Calculated properties

| Compound | Symmetry | Case | Method | V/N [Å³ per atom] | measured |
|---|---|---|---|---|---|
| WS2 | P63/mmc, #194 | (0001) in-plane biaxial strain of +4.5% | GFN1-xTB (tight binding) | 18.3 | unstrained WS2 (P63/mmc): volume = 17.68 Å³/atom (diffraction) |
| HfTi2NiSi4 | Pm | -0.75% biaxial strain in the (100) plane | PET-OMat-S (machine-learned potential) | 15.2 | - |